DFT results

## lithium cadmium tin sulfide (Li2CdSnS4) (C2221)
HSE06 results
calculated band gap: 3.18 eV
observed: Li2CdSnS4 (Pmn21): band gap 3.26 eV (powder, diffuse reflectance)

## Y7Cu16Sc8AsTe32 (Cm)
HSEsol results
formation energy: -0.97 eV/atom

## nickel titanium oxide (Ni6TiO8) (Cmcm), (100) face
r2SCAN results
surface energy: 1.66 J/m2

## Ti30WMo6N39 (P-31m)
PBEsol results
shear modulus: 187 GPa
Young's modulus: 462 GPa

## GeSi17C18 (Pm)
HSE06+D3 results
formation energy: -0.31 eV/atom

## lanthanum neodymium oxide (La5Nd3O12) (P3m1)
HSE06 results
remark: 4f levels left out
calculated band gap: 5.26 eV

## arsenic triselenide (As2Se3) (C2/m), H at an interstitial site
the study of a defect (r2SCAN+rVV10, against HSE06's band edges) results
defect's formation energy in mid-gap, under the growth that favours it: 1.35 eV

## ordered Hg0.5Cd0.25Zn0.25S (I-42m)
HSE06 results
calculated band gap: 1.40 eV

## (021)-oriented intermetallic Sc2FeRu2Al surface (Cmcm)
r2SCAN results
work function: 3.31 eV

## CaLaLuO2F4 (P3m1)
r2SCAN+U, scaled to measurement results
energy of Mn²⁺'s emission from r2SCAN+U: 2.42 eV

## scandium titanium antimonide (ScTiSb) (P-62m)
r2SCAN+rVV10 results
net magnetic moment: 0.00 μB/atom

## zinc nitride (Zn3N2) (R-3m)
HSE06 results
calculated least direct gap: 1.32 eV
observed: Zn3N2 (anti-bixbyite, Ia-3): optical gap 1.49 eV (direct; sputtered polycrystalline film with about 5 at.% oxygen, Tauc plot)

## titanium tungsten nitride (TiW2N4) (P-3m1)
r2SCAN results
remark: the magnetic order is undecided
net magnetic moment: 0.08 μB/atom

## gallium hafnium sulfide (Ga2HfS4) (P3m1)
r2SCAN+rVV10 results
bulk modulus: 37 GPa

## intermetallic HfAl2 (Fd-3m)
r2SCAN results
shear modulus: 106 GPa
Young's modulus: 250 GPa

## (20-1)-oriented intermetallic Co5Ir2 surface (C2/m)
r2SCAN results
surface energy: 2.42 J/m2

## Cu2BeSiSe2S2 (Pc)
HSE06 results
calculated least direct gap: 2.97 eV
density: 4.37 g/cm³
energy above competing phases: 9 meV/atom

## Ag6GaGe9As12 (I-4)
r2SCAN results
volume: 22.0 Å³/atom

## RbNbO3 (R3m)
PBEsol results
bulk modulus: 104 GPa

## radium titanium oxide (Ra4TiO6) (C2/m)
r2SCAN results
net magnetic moment: 0.00 μB/atom

## magnesium zinc tungsten oxide (MgZnWO5) (C2/c)
HSE06 results
calculated least direct gap: 4.70 eV
calculated band gap with spin-orbit coupling: 4.66 eV

## intermetallic Ba5Ga2 (Ibam)
PBEsol results
shear modulus: 10 GPa
Young's modulus: 25 GPa

## TiNi2Cu (I4/mmm)
r2SCAN results
formation energy: -0.34 eV/atom

## manganese molybdenum oxide (MnMo2O4) (Fd-3m)
r2SCAN+U results
remark: the magnetic order is undecided
net magnetic moment: 0.00 μB/atom

## cesium nickel platinum arsenide (Cs4NiPtAs4) (C2/m)
r2SCAN results
formation energy: -0.60 eV/atom

## Sc2CS (R-3m)
r2SCAN results
net magnetic moment: 0.00 μB/atom

## ferroelectric LiTaO3 (R3c)
r2SCAN+rVV10 results
net magnetic moment: 0.00 μB/atom

## copper aluminum selenide (Cu6Al19Se32) (Cm)
r2SCAN results
density: 4.24 g/cm³
energy above competing phases: 16 meV/atom
cohesive energy: 3.90 eV/atom
states at Fermi level: 0.25 per eV per atom

## ordered Hf0.5Zr0.5O2 (P21/c)
r2SCAN results
volume: 12.7 Å³/atom

## hafnium nitride (Hf12N13) (P-1), (10-3) face
r2SCAN results
surface energy: 1.66 J/m2

## gallium hafnium sulfide (GaHf4S8) (R-3m)
r2SCAN results
bulk modulus: 27 GPa

## hafnium oxide (HfO2) (Pbcn)
r2SCAN results
bulk modulus: 191 GPa
observed: HfO2 (PbCl2 type, Pnma): bulk modulus 340 GPa